Computed values

## orthorhombic SSeZr (space group Pmn2<sub>1</sub>), neutral Vac<sub>S</sub> (site 2 of 2), 24-atom cell
HSE06+D3(BJ) results
remark: doubtful: the moment doesn't fit the electron count, so bands are partly filled on this k-mesh
theoretical largest gap near E<sub>F</sub>: 0.421 eV
theoretical gap between the highest occupied and lowest unoccupied levels: 0.000 eV
total magnetization of the cell: 1.5 μB
largest single-site spin moment (m<sub>max</sub>): 0.199 μB
experimental value: undoped SSeZr (alloy, P-3m1): band gap = 1.32 eV (optical absorption)

## tetragonal Ba<sub>2</sub>InSr (space group I-4), (110) surface plane, 10.0 Å film
DFT-PBEsol results
avg. NN distance r<sub>NN</sub>: 3.401 Å
slab thickness between the outermost nuclei: 9.000 Å
shortest nearest-neighbor distance: 3.304 Å

## rhombohedral AlCr<sub>3</sub>Mn<sub>2</sub>Se<sub>8</sub> (space group R-3m), I<sub>Se</sub> (next to 3 Cr and 1 Mn), 1 in 16
AM05+U results
total magnetization of the cell: 39 μB
largest single-site spin moment (m<sub>max</sub>): 4.501 μB

## rhombohedral F<sub>6</sub>GaNi (space group R-3)
DFT (r2SCAN) results
cell parameter a: 4.910 Å
cell parameter along the c axis: 13.06 Å
volumetric mass density: 4.427 g/cm³
avg. NN distance r<sub>NN</sub>: 1.892 Å
shortest nearest-neighbor distance: 1.891 Å

## monoclinic BaFSbSe<sub>2</sub> (space group P2<sub>1</sub>/c), two-dimensional structure, 1 layer
rev-vdW-DF2 results
remark: doubtful: it includes the strain energy of another functional's geometry
E<sub>form</sub>: -1.7 eV atom⁻¹

## SmCoSb2 (space group P4/nmm)
DFT-PBEsol results
largest single-site spin moment (m<sub>max</sub>): 5.548 μB

## orthorhombic CaMg<sub>2</sub>Rh (space group Pnma)
optPBE-vdW results
remark: doubtful: it includes the strain energy of another functional's geometry
E<sub>form</sub>: -0.4 eV atom⁻¹

## SrAuAg (space group P-6m2), (11-20) surface, 9.4 Å film
rMS-RPBEl results
D(E) averaged from about 0.2 eV below to about 0.2 eV above E<sub>F</sub>: 0.359 states/eV per atom